DFT results

When TiZr4Te8 (R-3m) is calculated with r2SCAN+rVV10, the cell volume per atom is 28.6 Å3/atom.
When Sc2S3 (R-3c) is calculated with r2SCAN meta-GGA, the cell volume per atom is 21.2 Å3/atom.
We ran r2SCAN meta-GGA on BiHf2P (R3m) and found that its cell volume per atom is 21.3 Å3/atom.
When Pu2SrCs3Cl9 (P-3m1) is calculated with r2SCAN+rVV10, the cell volume per atom is 35.1 Å3/atom.
When AlNbO4 (C2/m) is calculated with r2SCAN meta-GGA, the cell volume per atom is 11.8 Å3/atom.
We ran r2SCAN meta-GGA on Nb2V2GeSi (P4mm) and found that its cell volume per atom is 15.0 Å3/atom.
We ran r2SCAN+rVV10 on Ga2CuCl8 (P21/c) and found that its cell volume per atom is 25.5 Å3/atom. In the lab, it shows a volume of 26.94 Å³/atom (diffraction).
When Y14ScZr (P4/mmm) is calculated with r2SCAN meta-GGA, the cell volume per atom is 32.2 Å3/atom.
We ran r2SCAN meta-GGA on Ni2Co7 (P-31m) and found that its cell volume per atom is 10.7 Å3/atom.
We ran r2SCAN meta-GGA on Ra3IrC3N3 (P63/m) and found that its cell volume per atom is 23.2 Å3/atom.
We ran r2SCAN meta-GGA on RuRhGaSi (F-43m) and found that its cell volume per atom is 13.0 Å3/atom.
When IrNiNa2O4 (P2/m) is calculated with r2SCAN+U, the cell volume per atom is 10.7 Å3/atom.